TiYSrB2O7 (space group R3, rhombohedral) by DFT (PBEsol) => cell volume per atom 17 A^3/atom
MgAgAs-type SnAuSc by DFT (PBEsol) => cell volume per atom 22 A^3/atom [measured: volume 22.04 Å³/atom (diffraction)]
AgLiF4 (space group P21/c, monoclinic) by DFT (PBEsol) => cell volume per atom 13 A^3/atom
TiZrGe2 (space group P-6m2, hexagonal) by DFT (PBE) => cell volume per atom 19 A^3/atom
Zn2CdMgTe4 (space group Pmm2, orthorhombic) by DFT (PBE) => cell volume per atom 32 A^3/atom
In2Ga2AlP5 (space group R3m) by SevenNet-l3i5 (machine-learned potential) => cell volume per atom 23 A^3/atom
Zn2HgTe3 (space group P3m1, trigonal) by Stillinger-Weber (force field) => cell volume per atom 30 A^3/atom
ScInO3 (space group R3c, rhombohedral) by MACE-MPA-0 (machine-learned potential) => cell volume per atom 13 A^3/atom
AlZnScO4 (space group R3m, rhombohedral) by rigid-ion Morse (force field) => cell volume per atom 12 A^3/atom
Nb2Al2SrBa3O12 (space group I4mm, tetragonal) by SevenNet-l3i5 (machine-learned potential) => cell volume per atom 13 A^3/atom
epsilon-SnAg3 by PET-OMat-S (machine-learned potential) => cell volume per atom 19 A^3/atom [measured: volume 18.49 Å³/atom (diffraction)]
SrLi (space group Pm-3m) by DFT (PBEsol) => cell volume per atom 37 A^3/atom
MoTiS2Te2 (space group P3m1, trigonal) by PBE+D3(BJ) => cell volume per atom 21 A^3/atom
L12 Pt3Ga (space group Pm-3m) by DFT (PBE) => cell volume per atom 15 A^3/atom [measured: Pt3Ga (P4/mbm): volume 14.76 Å³/atom (diffraction)]
fluorite CdF2 (space group Fm-3m) by r²SCAN+D3(BJ) => cell volume per atom 13 A^3/atom [measured: volume 13.03 Å³/atom (diffraction)]
hcp Ru (space group P63/mmc) by DFT (PBEsol) => cell volume per atom 13 A^3/atom [measured: volume 13.57 Å³/atom (diffraction)]